DFT results

LDA gives rhombohedral Bi2Te3 (remark: without LO-TO splitting) a highest phonon wavenumber at q = 0 (without LO–TO splitting) of 140 cm⁻¹. In experiments on it, the highest zone-centre phonon is 138.7 cm⁻¹ (rhombohedral tetradymite-type, single crystal, 15 K, polarized Raman).
revPBE+D3 predicts that LiH [Fm-3m] (remark: without LO-TO splitting) has a highest phonon wavenumber at q = 0 (without LO–TO splitting) of 755 cm⁻¹. Experimentally, it has a highest zone-centre phonon of 590.4 cm⁻¹ (zone-centre TO phonon).
PET-OMAD, harmonic, on a structure that the potential relaxed and DFT didn't gives Al2W3O12 [Pbcn] (remark: without LO-TO splitting) a highest phonon wavenumber at q = 0 (without LO–TO splitting) of 1032 cm⁻¹.
optB86b-vdW gives anti-ReO3 Cu3N (remark: without LO-TO splitting) a highest phonon wavenumber at q = 0 (without LO–TO splitting) of 651 cm⁻¹. Experimentally, Cu3N (cubic anti-ReO3, Pm-3m) has a highest zone-centre phonon of 629.1 cm⁻¹ (film, FTIR reflectivity and transmissivity).
PBEsol gives O4VY [I4_1/amd, #141] (remark: without LO-TO splitting) a highest phonon wavenumber at q = 0 (without LO–TO splitting) of 900 cm⁻¹. Experimentally, O4VY (I41/amd) has a highest zone-centre phonon of 891 cm⁻¹ (powder, FT-Raman).
PET-OMat, harmonic, on a structure that the potential relaxed and DFT didn't gives orthorhombic Cs2O4S (remark: without LO-TO splitting) a highest phonon wavenumber at q = 0 (without LO–TO splitting) of 1067 cm⁻¹.
revTPSS gives alpha-IrNa2O3 (remark: without LO-TO splitting) a highest phonon wavenumber at q = 0 (without LO–TO splitting) of 545 cm⁻¹.
optB86b-vdW gives t-Na3S4Sb (remark: without LO-TO splitting) a highest phonon wavenumber at q = 0 (without LO–TO splitting) of 373 cm⁻¹.
revPBE+D3 gives chalcostibite CuS2Sb (remark: without LO-TO splitting) a highest phonon wavenumber at q = 0 (without LO–TO splitting) of 364 cm⁻¹. Experimentally, CuS2Sb (orthorhombic chalcostibite, Pnma) has a highest zone-centre phonon of 332 cm⁻¹ (film, Raman spectroscopy).
revPBE gives skutterudite As3Co [Im-3, #204] (remark: without LO-TO splitting) a highest phonon wavenumber at q = 0 (without LO–TO splitting) of 300 cm⁻¹.
optB88-vdW gives 1T-S2Zr (remark: without LO-TO splitting) a highest phonon wavenumber at q = 0 (without LO–TO splitting) of 316 cm⁻¹. When it is measured, the highest zone-centre phonon is 334 cm⁻¹ (1T trigonal, 300 K, micro-Raman spectroscopy).
rVV10 predicts that rock-salt ClNa [Fm-3m, #225] (remark: without LO-TO splitting) has a highest phonon wavenumber at q = 0 (without LO–TO splitting) of 176 cm⁻¹. Experimentally, ClNa (Fm-3m) has a highest zone-centre phonon of 164 cm⁻¹ (film, far-infrared transmission).
r2SCAN gives wittichenite BiCu3S3 (remark: without LO-TO splitting) a highest phonon wavenumber at q = 0 (without LO–TO splitting) of 346 cm⁻¹. In experiments on BiCu3S3 (P212121), the highest zone-centre phonon is 331 cm⁻¹ (film, Raman).
PET-MAD, harmonic, on a structure that the potential relaxed and DFT didn't predicts that chalcopyrite P2SnZn [I-42d, #122] (remark: without LO-TO splitting) has a highest phonon wavenumber at q = 0 (without LO–TO splitting) of 340 cm⁻¹.
r2SCANh gives 3C-AlN (remark: without LO-TO splitting) a highest phonon wavenumber at q = 0 (without LO–TO splitting) of 670 cm⁻¹. Experiment gives AlN (F-43m) a highest zone-centre phonon of 646 cm⁻¹ (film, infrared spectroscopic ellipsometry).
PBE+D3 predicts that EuF2 [Fm-3m, #225] (remark: without LO-TO splitting) has a highest phonon wavenumber at q = 0 (without LO–TO splitting) of 276 cm⁻¹.
PET-OMat, harmonic, on a structure that the potential relaxed and DFT didn't gives c-BN (remark: without LO-TO splitting) a highest phonon wavenumber at q = 0 (without LO–TO splitting) of 1010 cm⁻¹. As measured, it has a highest zone-centre phonon of 1055 cm⁻¹ (zinc blende, UV Raman).
LDA predicts that rock-salt PbSe (remark: without LO-TO splitting) has a highest phonon wavenumber at q = 0 (without LO–TO splitting) of 56 cm⁻¹. As measured, PbSe (Fm-3m) has a zone-centre TO phonon of 44 cm⁻¹ (NaCl type, 77 K).
MS2 gives cubic AgBiBr6Cs2 (remark: without LO-TO splitting) a highest phonon wavenumber at q = 0 (without LO–TO splitting) of 171 cm⁻¹. As measured, it has a highest zone-centre phonon of 177 cm⁻¹ (by Raman spectroscopy, on a single crystal).
optB88-vdW gives PtSe2 [P-3m1, #164] (remark: without LO-TO splitting) a highest phonon wavenumber at q = 0 (without LO–TO splitting) of 211 cm⁻¹.
LDA predicts that FePS3 [C2/m, #12] (remark: without LO-TO splitting) has a highest phonon wavenumber at q = 0 (without LO–TO splitting) of 476 cm⁻¹. In the lab, it shows a highest zone-centre phonon of 580 cm⁻¹ (at room temperature, by Raman scattering, on a single crystal).
BEEF-vdW gives HgTe [F-43m] (remark: without LO-TO splitting) a highest phonon wavenumber at q = 0 (without LO–TO splitting) of 90 cm⁻¹. In experiments on HgTe (zinc blende, F-43m), the highest zone-centre phonon is 116 cm⁻¹ (film, 1.5 K, resonant Raman scattering).
PET-MAD, harmonic, on a structure that the potential relaxed and DFT didn't predicts that rock-salt FNa [Fm-3m, #225] (remark: without LO-TO splitting) has a highest phonon wavenumber at q = 0 (without LO–TO splitting) of 270 cm⁻¹. Measurements on FNa (Fm-3m) find a highest zone-centre phonon of 250.5 cm⁻¹.
optB86b-vdW gives stibnite S3Sb2 [Pnma, #62] (remark: without LO-TO splitting) a highest phonon wavenumber at q = 0 (without LO–TO splitting) of 322 cm⁻¹.